Calculations on Al12NbTa2Ti (Pmmm) with DFT-PBE yield a ΔE_f of -0.37 eV per atom.

Calculations on alpha-Si2W with PET-OMat-S (machine-learned potential) yield a frequency of the lowest Γ-point optical mode (negative values denote imaginary frequencies) of 254.6 cm^-1.

With DFT-PBEsol, we obtain for MoRuTaW (F-43m) a near-Fermi-level density of states (DOS, window half-width ≈ 0.2 eV) of 0.770 states/eV per atom, a mean carrier speed at the Fermi energy of 3.962 10⁵ m/s, a VRH shear modulus G of 122.0 GPa, a polycrystalline Young's modulus (Hill) of 320.4 GPa, an elastic stiffness c11 of 453.4 GPa and an elastic stiffness c12 of 203.3 GPa.

With DFT-PBE, we obtain for SnGeSb4Te8 (Cm) (remark: doubtful: the gap is so narrow that the bands may be crossed or inverted) a theoretical electronic band gap of 0.08 eV.

With DFT-PBE, we obtain for O4VW (I-4m2) a near-Fermi-level density of states (DOS, window half-width ≈ 0.2 eV) of 0.342 states/eV per atom.

Calculations on CuSn5O6 (P4mm) with rev-vdW-DF2 yield a cell length a of 3.842 angstrom, a c lattice constant of 13.93 angstrom, a calculated density of 6.085 g/cc, a mean nearest-neighbor separation of 2.171 angstrom, a minimum first-shell distance around O of 1.954 angstrom and a largest O–ligand distance in the first coordination shell of 2.262 angstrom.

With DFT (LDA), we obtain for MgNiS2 (Fd-3m) (on the lattice of MnNiS2) a near-Fermi-level density of states (DOS, window half-width ≈ 0.4 eV) of 0.704 states/eV per atom and a spin polarization P close to the Fermi level of 0.73 %.

Calculations on α-N4Si3 (uniaxial ε_[0001] = -1.5%, ε_⊥ = 0) with DFT-PBEsol yield an energy difference ΔE with respect to the unstrained lattice of 3.447 meV per atom and a uniaxial stress (tension positive) of -6.815 GPa.

In experiments on CSi (α, P63mc), the density is 3.2 g/cm³ (ceramic, sintered). Calculations on CSi (P-6m2) with DFT (LDA) yield a calculated density of 3.756 g/cc, a mean nearest-neighbor separation of 2.074 angstrom, a cell length a of 2.835 angstrom, a c lattice constant of 2.546 angstrom and a minimum nearest-neighbour distance for Si of 2.074 angstrom.

When Ni3Pt (Pm-3m) is measured, the saturation moment per atom is 0.38 μB (Cu3Au type (L1_2), ordered, annealed, ordered; extrapolated to 0 K). With LAK, we obtain for L12 Ni3Pt a net spin moment of 0.77 μ_B/atom.

With DFT-PBE, we obtain for As2Ni2Sr (I4/mmm) ((001) in-plane biaxial strain of -1.2%) a near-Fermi-level density of states (DOS, window half-width ≈ 0.2 eV) of 0.681 states/eV per atom, an energy difference ΔE with respect to the unstrained lattice of 1.910 meV per atom and a mean in-plane stress σ_∥ (positive = tensile) of -1.251 GPa.

In the lab, ILi (Fm-3m) shows a Poisson's ratio of 0.262 (NaCl structure, polycrystal, 298 K, Voigt-Reuss-Hill average of single-crystal constants, from single-crystal elastic constants), a longitudinal speed of sound of 2.846 km/s (isotropic speed), a transverse speed of sound of 1.608 km/s (isotropic speed) and a Debye temperature of 179.8 K (rock salt, single crystal, 295 K, from elastic constants, from Hill average velocities, ultrasonic pulse). Calculations on rock salt ILi with DFT-PBE yield a polycrystalline Poisson's ratio ν (Hill average) of 0.219, a longitudinal wave velocity of the polycrystalline aggregate of 3.045 km/s, a v_t (polycrystal) of 1.826 km/s and a Debye temperature Θ_D from the average sound velocity of 198.9 K.

With DFT-PBEsol, we obtain for ordered Mg0.5Cd0.5S (R3m) ((0001) in-plane biaxial strain of -1%) an ε_zz (z normal to the (0001) plane) of 0.896 %.

Experiment gives unstrained GeS (Pnma) a smallest direct gap of 1.7 eV (single crystal, 20 K, photoreflectance). Calculations on GeS (Fm-3m) (at the lattice parameters of GeSe) with DFT-HSE06 yield a theoretical smallest direct gap of 0.482 eV.

With DFT-PBE, we obtain for N3VZr2 (P-6m2) a V/N of 11.2 Å³/atom.

Calculations on TiTaC2 (P4/mmm) with DFT-PBE yield a cell length a of 3.125 angstrom, a c lattice constant of 4.402 angstrom, a calculated density of 9.768 g/cc and a mean nearest-neighbor separation of 2.201 angstrom.

Calculations on ordered Hf0.25Zr0.5Ti0.25N (Pmm2) (ε_[100] = +2%, uniaxial) with DFT-PBE yield a V/N of 11.6 Å³/atom.

With DFT (LDA), we obtain for NiCuIn (P3m1) a V/N of 13.4 Å³/atom.

Calculations on ordered Ti2In0.5Al0.5O (P-6m2) with MACE-MPA-0 (machine-learned potential) yield a V/N of 13.6 Å³/atom.

Experimentally, AgI (P63mc) has a density of 5.67 g/cm³ (β, wurtzite) and a = 4.58, c = 7.49 Å (hexagonal, X-ray diffraction). Calculations on β-AgI (initially wurtzite) with PBE+D3(BJ) yield a calculated density of 5.684 g/cc, a mean nearest-neighbor separation of 2.812 angstrom, a cell length a of 4.587 angstrom, a c lattice constant of 7.528 angstrom and a minimum nearest-neighbour distance for Ag of 2.812 angstrom.

With GFN1-xTB (tight binding), we obtain for C8Si7Ta (P3m1) a V/N of 11.6 Å³/atom.

Calculations on an atomically thin sheet of ordered Sn0.5Ge0.5Se with DFT-HSE06 yield a theoretical smallest direct gap of 1.667 eV.

Calculations on Mg3SeTe2 (Imm2) ((010) in-plane biaxial strain of +0.75%) with DFT (LDA) yield an energy difference ΔE with respect to the unstrained lattice of 0.561 meV per atom and a mean in-plane stress σ_∥ (positive = tensile) of 0.493 GPa.

With PBE+D3, we obtain for ordered Al0.75In0.25As (P-43m) a theoretical electronic band gap of 1.29 eV.

With CHGNet 0.3.0 (machine-learned potential), we obtain for Fe7Co4Ni3 (P4/mmm) (-1.5% uniaxial strain along [001]) an energy difference ΔE with respect to the unstrained lattice of 0.587 meV per atom and a uniaxial stress (tension positive) of -1.218 GPa.

When unstrained Pd4Se (P-421c) is measured, the band gap is 0 eV (a metal, no gap). With DFT-r2SCAN, we obtain for Pd4Se (P-42_1c) ((001) in-plane biaxial strain of -0.5%) a theoretical electronic band gap of 0.00 eV.

Calculations on Ti4CN3 (C2/m) (+2% biaxial strain in the (010) plane) with DFT (LDA) yield a near-Fermi-level density of states (DOS, window half-width ≈ 0.2 eV) of 0.392 states/eV per atom.

Calculations on an atomically thin sheet of GaGeSbSe4 with DFT-PBEsol yield an IP of 5.16 eV.

With PBE+D3(BJ), we obtain for ordered Cd0.75Hg0.25S0.5Se0.5 (Pmm2) ((100) in-plane biaxial strain of -0.75%) an electron effective mass of 0.05 m₀.

With DFT-PBEsol, we obtain for Ni3N (P6322) a ΔE_f of -0.07 eV per atom.

With AM05, we obtain for cubic perovskite CaHfO3 a V/N of 13.5 Å³/atom.

With DFT-PBE, we obtain for InTe (Fm-3m) (+1% biaxial (001) strain at constant perpendicular cell length) (remark: without LO-TO splitting) a highest Γ-point phonon frequency of 79 cm^-1.